Computed values

At the PET-OMat-S (machine-learned potential) level, SiSn (space group Cm) shows a volume of 27.7 Å³ per atom.
At the PBE level, tetragonal WO3 (space group P4/ncc) shows a volume of 14.2 Å³ per atom. Experiment gives it a volume of 13.74 Å³/atom (diffraction).
At the PBEsol level, VCoSi (space group F-43m) shows a volume of 12.8 Å³ per atom. Experimentally, VCoSi (Pnma) has a volume of 12.23 Å³/atom (293 K, diffraction).
According to MEAM (force field), MnFe2Co (space group P3m1) has a volume of 11.7 Å³ per atom.